{"compound": "anatase TiO2", "experimental value": "volume 11.36 Å³/atom (diffraction)", "method": "Buckingham (force field)", "atomic volume [Å^3/atom]": 11}
{"compound": "tantalum tungsten oxide (Ta3WO8)", "space_group": "C2/m", "method": "MACE-MPA-0 (machine-learned potential)", "remark": "doubtful: it relaxed to a cell whose proportions differ from the given one's by over 8%", "atomic volume [Å^3/atom]": 12}
{"compound": "MnFe5", "space_group": "C2/m", "system": "(100) surface, 3.4 Å film", "method": "GGA-PBEsol", "mean distance to the closest neighbouring atom [Å]": 2.294, "film thickness measured between the outermost atomic centers [Å]": 2.188, "smallest interatomic separation [Å]": 2.236}
{"compound": "Hg3SeTe2", "space_group": "P3m1", "method": "B3LYP", "remark": "doubtful: the k-mesh, or the interpolation on it, may be too coarse", "calculated widest band gap in the vicinity of the Fermi level [eV]": 0.510, "calculated energy separation between the highest filled and lowest empty states [eV]": 0.510}
{"compound": "tantalum tungsten sulfide (TaWS4)", "space_group": "P-3m1", "system": "Sc-for-Ta substitution, 1 in every 6 substituted", "method": "GGA-PBE", "remark": "doubtful: it includes the strain energy of another functional's geometry", "ΔE_sub [eV]": 0.0}
{"compound": "GeSi5", "space_group": "P3m1", "system": "(11-20) surface plane, 3.9 Å slab, dangling bonds saturated with H", "method": "PBE0@PBE", "calculated lowest direct band-gap energy E_dir [eV]": 3.512}
{"compound": "Al3B2P2As3", "space_group": "R3m", "method": "MACE-MPA-0 (machine-learned potential)", "atomic volume [Å^3/atom]": 19}
{"compound": "CaMg2S3O12", "space_group": "P63/m", "method": "MACE-MPA-0 (machine-learned potential)", "E_f [eV/atom]": -2.2}